DFT results

Nb2BaO6 in C222_1, orthorhombic by r2SCAN meta-GGA -> calculated min. direct gap 3.49 eV [experimental value: band gap 3.84 eV (powder, diffuse reflectance)]